First-principles data

1. BiScSr2O6 (P21/c), (010) surface plane, 5.8 Å film: r²SCAN+D3(BJ)-ATM surface energy 1.34 J/m^2
2. In2FeSe4 (I-4): r2SCAN meta-GGA lattice parameter a 5.830 Å, lattice constant c 11.43 Å
3. K2CsAt3 (P-3m1), (11-20) surface plane, 10.4 Å film: DFT-LDA electron affinity χ 2.60 eV
4. FeCo2Pt (I-4m2), (100) surface, 7.2 Å film: HSE06 hybrid DFT density of states within about 0.2 eV of the Fermi energy 0.287 states/eV per atom, spin polarisation near the Fermi level -29.08 %, maximum site-projected spin moment 3.484 μB
5. BiY3Te2 (C2/m), (100) surface plane, 12.3 Å film: MS-B86bl density of states within about 0.2 eV of the Fermi energy 0.517 states/eV per atom
6. Ta5Ga3 (I4/mcm), (101) surface, 11.3 Å film: GAM electron work function 4.10 eV
7. ScSbTe (I4/mmm), Br substituting for Te, 1 in 10: r²SCAN+D3(BJ) (remark: doubtful) substitution energy E_sub -0.86 eV
8. GaAuSe2 (Pna21): DFT (PBEsol) reciprocal of the direction-averaged inverse hole effective mass 0.989 m0
9. PtSr2H6 (Cmce), (110) surface plane, 5.1 Å film: rev-vdW-DF2 valence band maximum below the vacuum level 4.60 eV
10. UAuSb2 (P4/nmm), In substituting for Sb (8-fold site), 1 in 16: DFT (PBEsol) lattice parameter a 4.354 Å, lattice constant c 9.606 Å, average distance from the dopant site to its 8 nearest neighbors 2.981 Å, change in average atomic volume -0.069 %
11. BaMnWO6 (P312), neutral He interstitial, 27-atom cell: WC total magnetic moment per cell 9 μB, maximum site-projected spin moment 2.670 μB
12. HfZrAs2S2 (Imm2), (100) surface, 7.1 Å film: r2SCAN meta-GGA ⟨d_NN⟩ 2.504 Å, distance between the top and bottom atomic planes of the slab 5.841 Å, shortest nearest-neighbor distance 2.353 Å
13. Mg2CoBr6 (P-31m), sheet, 1 layer: r²SCAN+rVV10 total magnetic moment per atom 0.33 Bohr magnetons per atom
14. BaTeI (Immm): r2SCAN meta-GGA average volume per atom 44.8 Å³/atom
15. AlMgSrSi3 (P3m1): WC (remark: doubtful: it includes the strain energy of another functional's geometry) heat of formation -0.18 eV atom⁻¹
16. CsNiBr3 (P63/mmc): DFT (PBEsol) average volume per atom 29.3 Å³/atom [observed: volume = 29.66 Å³/atom (100 K, diffraction)]
17. L12 Ni3Mn (Pm-3m), substitutional Sc on the Ni site, 1 in 24: DFT (PBEsol) lattice parameter a 3.535 Å, average distance from the dopant site to its 12 nearest neighbors 2.571 Å, change in average atomic volume 2.645 %
18. Hf3Ba3As5P (Cm): DFT (PBEsol) heat of formation -1.09 eV atom⁻¹
19. Co5CrAs (P4/mmm), neutral Co-on-Cr antisite, 28-atom cell: r2SCAN meta-GGA (remark: doubtful) density of states within about 0.4 eV of the Fermi energy 0.906 states/eV per atom, spin polarisation near the Fermi level -69.85 %, total magnetic moment per cell 15.39 μB, maximum site-projected spin moment 2.487 μB
20. Sn2In2Ag5 (P-1), (010) surface plane, 5.1 Å film: r2SCAN meta-GGA electron work function 4.10 eV
21. Ta3BaK2O9 (P-3m1), substitutional W on the Ta site (site 2 of 2), 1 in 6: DFT (PBEsol) substitution energy E_sub 2.59 eV
22. Al2RhNb (P4/mmm), (110) surface plane, 8.3 Å film: HSE06 hybrid DFT electron work function 4.34 eV
23. Y2Se2Te (Immm), (010) surface plane, 8.4 Å film: SCAN+rVV10 calculated direct band gap 2.081 eV
24. V3Rh2Pt (P4/mmm), (110) surface, 7.6 Å film: HSE06 hybrid DFT electron work function 4.68 eV